Simulation summary

| compound | symmetry | experiment | functional | result |
|---|---|---|---|---|
| monoclinic InSe | #12 | InSe (phase not stated): electron mass = 0.143 m_e; InSe (γ, R3m): hole mass = 0.17 m_e (along c, photoluminescence) | r2SCAN+rVV10 | DOS effective mass of electrons mde 0.19 mₑ; electron effective mass in the lightest direction 0.16 mₑ; heaviest principal electron mass 0.28 mₑ; energy separation to the next conduction band at the CBM 0.69 eV; hole density-of-states effective mass 1.51 mₑ; hole effective mass in the lightest direction 0.38 mₑ |
| monoclinic CaBr2O4 | #12 | - | r2SCAN meta-GGA | net magnetic moment μ 0.00 Bohr magnetons per atom |
| monoclinic ZrS3 | #11 | - | r2SCAN+rVV10 | electron effective mass m* 0.83 mₑ |
| BiCl3 | R-3c | - | r2SCAN meta-GGA | net magnetic moment μ 0.00 Bohr magnetons per atom |
| trigonal Be4Li | #164 | - | r2SCAN meta-GGA | crystallographic density Dx 1.61 g/cm³; formation energy ΔEcp relative to the most competing phases 118 meV/atom; E_coh 3.24 eV/atom; DOS at EF 0.14 per eV per atom |
| SnClF | Pnma | - | HSE06 hybrid DFT | calculated minimum direct energy gap 4.31 eV |
| LiH2PO4 | Fdd2 | LiH2PO4 (Pna21): volume = 10.29 Å³/atom (diffraction) | DFT (PBEsol) | mean atomic volume 9.1 A^3/atom |
| cubic Cu4PdNb | #216 | - | DFT (PBE) | formation enthalpy -0.09 eV/atom |
| orthorhombic Al2SrBaSi2 | #25 | - | PBEsol with the coupling to phonons | Sommerfeld constant γ 12.78 mJ/(mol K²) |
| orthorhombic MgGeN2 | #26 | MgGeN2 (Pna21): band gap = 4.28 eV (film, optical transmittance) | HSE06 hybrid DFT | calculated band gap 3.45 eV |
| hexagonal ScYB4 | #191 | - | r2SCAN meta-GGA | logarithmic average phonon frequency ω_log in r2SCAN 44.9 meV; clean-limit London penetration depth (r2SCAN) 44 nm; ξ0 (clean limit, r2SCAN) 1566 nm; r2SCAN-calculated λ × mean-squared phonon energy 1101 meV² |
| tetragonal ZnPtC4N4 | #132 | - | r2SCAN, of the electrons alone, at long wavelengths | refractive index n 1.636; Δn 0.131 |
| layered perovskite Nb2Ca2O7 | #4 | - | evGW0 from r2SCAN | minimum direct band gap (evGW0) 5.37 eV |
| MgCuAs | Pnma | - | HSE06+D3 | calculated band gap 0.22 eV |
| L21 AlNbRu2 | - | - | r2SCAN meta-GGA | ω_max(Γ) without LO-TO splitting 307 cm-1; wavenumber of the softest optical phonon 205 cm-1; r.m.s. frequency √⟨ω²⟩ of the vibrational modes 222 cm-1 |
| monoclinic LiLaO3H2 | #11 | - | HSE06 hybrid DFT | formation enthalpy -2.19 eV/atom |
| orthorhombic ordered TiZnGa0.5Al1.5 | #65 | - | r2SCAN meta-GGA | net magnetic moment μ 0.00 Bohr magnetons per atom |
| monoclinic HfCsF5 | #12 | - | r2SCAN meta-GGA | mean atomic volume 18.2 A^3/atom |
| cubic AlLi3 | #225 | - | linear response in PBEsol | electron-phonon coupling strength 0.51 |
| monoclinic Cr2NiS4 | #12 | - | r2SCAN meta-GGA | DOS effective mass of electrons mde 1.81 mₑ; electron effective mass in the lightest direction 1.03 mₑ; heaviest principal electron mass 3.19 mₑ; energy separation to the next conduction band at the CBM 0.36 eV; hole density-of-states effective mass 1.93 mₑ; hole effective mass in the lightest direction 0.62 mₑ |
| tetragonal SrTe3 | #113 | - | HSE06 hybrid DFT | calculated band gap 1.22 eV |
| orthorhombic VCs3O4 | #44 | - | r2SCAN+rVV10 | mean atomic volume 23.1 A^3/atom |
| cubic Sr2Si | - | - | r2SCAN meta-GGA | net magnetic moment μ 0.00 Bohr magnetons per atom |
| orthorhombic AlLuC | #63 | - | r2SCAN+rVV10 | formation enthalpy -0.58 eV/atom |
| hexagonal Pt3Mn2Ca | #191 | - | r2SCAN meta-GGA | crystallographic density Dx 11.18 g/cm³; formation energy ΔEcp relative to the most competing phases 132 meV/atom; E_coh 4.98 eV/atom; DOS at EF 0.61 per eV per atom |
| tetragonal HfCaLi2O4 | #119 | - | r2SCAN meta-GGA | calculated band gap 4.51 eV |
| orthorhombic NbTaBaO6 | #26 | - | DFT (PBEsol) | mean atomic volume 13.7 A^3/atom |
| monoclinic ReLi2Na3O6 | #12 | - | r2SCAN, averaged at 300 K | average effective mass of holes 4.56 mₑ |
| Y3AlBr3 | Pm-3m | - | r2SCAN meta-GGA | crystallographic density Dx 4.45 g/cm³; formation energy ΔEcp relative to the most competing phases 42 meV/atom; E_coh 4.20 eV/atom; DOS at EF 0.19 per eV per atom |
| tetragonal ordered Rb0.8K1.2TlCl3 | #123 | - | HSE06 hybrid DFT | calculated band gap 4.67 eV |
| monoclinic ordered K1.5Na1.5Sb | #11 | - | r2SCAN+rVV10 | calculated minimum direct energy gap 0.83 eV |
| tetragonal Ru2RaSb2 | #139 | - | linear response in PBEsol | electron-phonon coupling strength 0.22 |